First-principles data

Calculations on Fe substituting for Zn in ilmenite-type ZnGeO3 (R-3) (1 in 8) with HSE06 yield a calculated gap between filled and empty levels of 1.974 eV, a net spin moment of the cell of 4 μB and a largest spin moment on one atom of 3.676 μB. Calculations on neutral v_In (site 1 of 2) in Sc-Ti-Cu-In compound ScTiCu4In2 (P4/mmm) (32-atom cell) with LDA yield a density of states within about 0.4 eV of the Fermi level of 0.438 states/eV per atom. Calculations on a neutral Mg vacancy (site 4 of 4) in Mg3Y2 (P4/mmm) (40-atom cell) with PBEsol yield a density of states within about 0.4 eV of the Fermi level of 0.900 states/eV per atom. Calculations on LaZnGe (Cmcm) with MGGAC yield a density of states within about 0.4 eV of the Fermi level of 0.561 states/eV per atom. With r2SCAN+SOC, we obtain for the (1 1 0) face of Pt-Cu compound Pt5Cu (C2/m) (10.7 Å film) (remark: doubtful: it includes the strain energy of another functional's geometry) a surface energy of 1.95 J/m². Calculations on neutral v_Se (site 2 of 2) in La6PtSe3S2 (P-1) (36-atom cell, from the pure elements) with HSE06 (remark: doubtful: it includes the strain energy of another functional's geometry) yield a formation energy of 4.86 eV. Calculations on the (1 0 0) face of La-Rh-In compound La2Rh2In (P4/mbm) (11.4 Å film) with MS-B86bl yield a work function of 2.26 eV. With PBEsol, we obtain for Ga2In6Sb5PAs2 (Cm) an energy of mixing from GaIn3P3As and GaIn3Sb3As in the Pm structure of 15.44 meV/atom. Calculations on Te substituting for P in Cu3PSe4 (Pmn21) (1 in 4) with HSE06 (remark: doubtful: it includes the strain energy of another functional's geometry) yield a substitution energy of 1.92 eV. Calculations on neutral v_F in AcCN2F (P21/m) (40-atom cell) with HSEsol yield a calculated widest gap near the Fermi level of 3.139 eV, a calculated gap between filled and empty levels of 1.293 eV, a net spin moment of the cell of 1 μB and a largest spin moment on one atom of 0.083 μB. Calculations on the (10-10) face of gold indium antimonide (Au7In6Sb2) (P-3m1) (7.9 Å film) with HISS (remark: doubtful: it includes the strain energy of another functional's geometry) yield a surface energy of 0.47 J/m². Calculations on the (1 1 0) face of Ta-Rh-Pt compound Ta5Rh4Pt (P4/mmm) (4.0 Å film) with LDA yield a work function of 4.10 eV. With HISS, we obtain for the (110) surface of NbNi2Al (P4/mmm) (13.7 Å film) a calculated band gap of 0.00 eV. In experiments on bulk NbNi2Al (Fm-3m), the band gap is 0 eV (a metal, no gap). With HSE06, we obtain for a Ba2CaB2S6(1 0 0) slab (C2/m) (14.9 Å film) an ionization energy of 4.91 eV. Calculations on P substituting for Ge (site 3 of 7) in Ge7C (Pm) (1 in 28) with LDA (remark: doubtful: it includes the strain energy of another functional's geometry) yield a substitution energy of 0.01 eV. With PBEsol, we obtain for neutral v_Zn (site 1 of 2) in cadmium mercury zinc selenide (Cd3Hg3Zn2Se8) (Cmm2) (32-atom cell, from the pure elements) a formation energy of 2.85 eV. With r2SCAN, we obtain for the Nb-Cu-Zn compound NbCu2Zn3 (P4/mmm) a density of states within about 0.4 eV of the Fermi level of 0.347 states/eV per atom. Calculations on CaLaPt4In2 (P-6m2) with vdW-DF3-opt2 yield a density of states within about 0.4 eV of the Fermi level of 0.433 states/eV per atom. Calculations on C_N (site 2 of 6) in hafnium titanium aluminum nitride (HfTi7Al2N6) (P3m1) (4.17% C) with r2SCAN (remark: doubtful) yield a net spin moment of the cell of 0.996 μB. With HSE06, we obtain for a nanosheet of Sn3S2Se4 an ionization energy of 6.55 eV. With MACE-MPA-0+D3(BJ) (machine-learned potential), we obtain for a CdTiTeO6(11-20) slab (P312) (10.3 Å film) a surface energy of 1.24 J/m². With PBEsol, we obtain for Si_C (4-fold site) in Al6C3N2 (R-3m) (1 in 12) (remark: doubtful: it includes the strain energy of another functional's geometry) a substitution energy of 4.12 eV. Calculations on the Fe-Cu-Al compound FeCu2Al4 (I4/mmm) with r2SCAN yield a lattice constant a of 4.056 Å and a lattice constant c of 11.67 Å. With PBEsol, we obtain for C substituting for P (site 2 of 2) in InGa2PAs2 (P3m1) (1 in 8) (remark: doubtful) a net spin moment of the cell of 0.384 μB and a largest spin moment on one atom of 0.023 μB.